First-principles data

LaCuPdIn (R3m, No. 160) / hybrid DFT (HSE06) / theoretical E_g: 0.00 eV
AgCdPO₄ (I-4, No. 82), in the unit cell of NaCdPO₄ / r²SCAN0 / theoretical E_g: 4.12 eV
CsMgZn₃P₃ (Pmm2, No. 25) / hybrid DFT (HSE06) / theoretical E_g: 1.30 eV
Al₇P₃As₂Sb₂ (R3m, No. 160) / GW (G₀W₀@r²SCAN) / theoretical E_g: 1.02 eV
Ba₃MoO₆ (C2/m, No. 12), +1% (010) biaxial strain / DFT (PBEsol) / theoretical E_g: 1.96 eV
HfRu₂B₂ (I4/mmm, No. 139), at p = 8 GPa / hybrid DFT (HSE06) / theoretical E_g: 0.00 eV
Ca₅Bi₂O₂ (P4/mmm, No. 123) / HISS+SOC / theoretical E_g: 1.03 eV
Co2Ge2STe3 (R3m) / hybrid DFT (HSE06) / theoretical E_g: 0.00 eV
hexagonal diamond Si, +1% (11-20) biaxial strain / DFT (r2SCAN) / theoretical E_g: 0.54 eV; vs expt.: unstrained Si (4-layer polytype, P63/mmc): band gap = 1.2 eV (optical transmission)
Au2In2S3Se (C2) / hybrid DFT (HSE06) / theoretical E_g: 2.31 eV
HfZr₂TiO₈ (Pm, No. 6), at p = 1.5 GPa / hybrid DFT (HSE06) / theoretical E_g: 5.00 eV
LaAg2Al2 (I4/mmm), on the lattice of LaAg2Sn2 / HISS / theoretical E_g: 0.00 eV
Mo2CrMn3 (R-3m), +1% biaxial strain in the (0001) plane / hybrid DFT (HSE06) / theoretical E_g: 0.00 eV
VCo₅ (Cmmm, No. 65) / PBEsol+DMFT / theoretical E_g: 0.00 eV
Sr₂Bi₂O₇ (Imma, No. 74), uniaxial [001] strain of -0.8% / M06-SX / theoretical E_g: 2.26 eV
ZrRu₂Si (Fm-3m, No. 225), at p = 1.5 GPa / LC-ωPBE / theoretical E_g: 5.19 eV
Mg2OS (Pmmn), at 4 GPa / hybrid DFT (HSE06) / theoretical E_g: 4.33 eV
Fr₂TlInI₆ (Fm-3m, No. 225), in the unit cell of Fr₂TlInBr₆ / RS-DDH / theoretical E_g: 0.84 eV
AgLa (Pm-3m), on the lattice of MgLa / DFT (LDA) / theoretical E_g: 0.00 eV; vs expt.: unstrained AgLa (Pm-3m): band gap = 0 eV (a metal, no gap)
TaSi (Pnma, No. 62), uniaxially strained by +1% along [001], zero transverse strain / LDA (VWN) / theoretical E_g: 0.00 eV
ordered SrS₀.₅Se₀.₅ (R-3m, No. 166) / hybrid DFT (HSE06) / theoretical E_g: 3.20 eV
Sr₂CdP₂ (P3m1, No. 156) / r²SCANh / theoretical E_g: 1.02 eV
Ga₃As₂Sb (Pmn2₁, No. 31), in the unit cell of Al₃As₂Sb / hybrid DFT (HSE06) / theoretical E_g: 0.54 eV
InBSb₂ (P-4m2, No. 115), uniaxial [100] strain of -2% / hybrid DFT (HSE06) / theoretical E_g: 0.00 eV